ordered Sn0.25Si0.25Ge0.5 [No. 8] (-2% biaxial strain in the (100) plane) was studied in DFT-PBEsol, where its V/N equals 24.1 Å^3/atom.

Within rev-vdW-DF2, tungsten rhenium sulfide (WReS4) [No. 187] is found to have a V/N of 17.8 Å^3/atom.

mercury aluminum sulfide (HgAl2S4) [No. 82] was studied in DFT-r2SCAN, where its V/N equals 22.7 Å^3/atom. Measurements on it find a volume of 22.07 Å³/atom (diffraction).

L10 AuCu was studied in WC, where its V/N equals 14.3 Å^3/atom. When it is measured, the volume is 14.39 Å³/atom (diffraction).

Within MACE-MPA-0 (machine-learned potential), rock-salt AgCl [Fm-3m] (-1.5% biaxial strain in the (110) plane) is found to have a V/N of 22.1 Å^3/atom. When unstrained AgCl (Fm-3m) is measured, the volume is 21.33 Å³/atom (diffraction).

ordered Ge1.5Si1.5N4 [No. 6] (-0.75% biaxial strain in the (001) plane) was studied in DFT-PBEsol, where its V/N equals 11.3 Å^3/atom.

Within GFN1-xTB (tight binding), SiGe [Cm] (+1.6% biaxial strain in the (010) plane) is found to have a V/N of 23.6 Å^3/atom.

Within DFT-r2SCAN, bct Sn [No. 139] (+2.4% biaxial strain in the (110) plane) is found to have a V/N of 27.7 Å^3/atom. As measured, unstrained Sn (I4/mmm) has a volume of 29.51 Å³/atom (diffraction).